First-principles data

BaAg2GeSe4 (I222)
functional: r²SCAN+D3(BJ)-ATM
V/N: 26.5 Å3/atom
lab value: volume 26.44 Å³/atom (diffraction)

Sc<sub>3</sub>Cu<sub>2</sub>AuSi<sub>3</sub> (Amm2)
functional: r2SCAN
remark: doubtful: it includes the strain energy of another functional's geometry
E<sub>form</sub>: -0.73 eV atom⁻¹

zinc-blende InAs (F-43m)
functional: HSE06
computed E<sub>gap</sub>: 0.22 eV
lab value: band gap 0.36 eV (sphalerite, at Γ)

hcp Y (P63/mmc), (10-10) surface, 12.5 Å film
functional: PBEsol
surface formation energy: 1.06 J/m2

HfZr<sub>4</sub>C<sub>2</sub>N<sub>3</sub> (Cm), Zr<sub>i</sub><sup>0</sup>, supercell of 30 atoms
functional: r2SCAN
density of states within about 0.4 eV of the Fermi energy: 0.264 states/eV per atom

Ga2AlP2As (P3m1), (11-20) surface, 5.9 Å film
functional: PBEsol
E<sub>vac</sub> − E<sub>CBM</sub>: 5.09 eV

Bi2Se3 (C2/m)
functional: PBE+D3(BJ)
V/N: 28.2 Å3/atom
lab value: Bi2Se3 (R-3m): volume 28.38 Å³/atom (diffraction)

HfZr<sub>3</sub>C<sub>4</sub> (P4/mmm), v<sub>Zr</sub><sup>0</sup> (site 2 of 2), supercell of 32 atoms
functional: PBEsol
average outward displacement of the defect's nearest neighbors: 0.089 Å
largest host-atom relaxation distance: 0.095 Å

MgZnSSe (P3m1), v<sub>Se</sub><sup>0</sup> (next to 1 Mg and 3 Zn), supercell of 48 atoms
functional: RPBE+D3
computed largest gap near E<sub>F</sub>: 1.411 eV
computed HOMO-LUMO gap: 1.411 eV

rock-salt MgSe, v<sub>Mg</sub><sup>0</sup>, supercell of 54 atoms
functional: LDA
total spin magnetic moment of the cell: 0.001 μB
maximum spin magnetic moment on a single atom: 0.000 μB

CrBr<sub>2</sub> (C2/m), two-dimensional structure, N = 2 layers
functional: r²SCAN+rVV10
remark: not the ground state
E<sub>vac</sub> − E<sub>CBM</sub>: 4.38 eV

SiGe (P3m1), v<sub>Si</sub><sup>0</sup> (site 2 of 4), supercell of 32 atoms
functional: PBE
average outward displacement of the defect's nearest neighbors: -0.126 Å
largest host-atom relaxation distance: 0.361 Å